Calculations on TaAl [P-6m2] with DFT (PBEsol) yield a volume of 16.8 Å³ per atom.
Calculations on wurtzite zinc sulphide (uniaxially strained by +1.5% along [1-100]) with DFT (PBEsol) yield a volume of 19.4 Å³ per atom. In experiments on unstrained ZnS (P63mc), the volume is 19.81 Å³/atom (diffraction).
Calculations on LaZrPb [P4/nmm] with PET-MAD-S 1.6 (machine-learned potential) yield a volume of 29.5 Å³ per atom.
With BEEF-vdW, we obtain for ZrTeHCl [R3m] a volume of 21.5 Å³ per atom.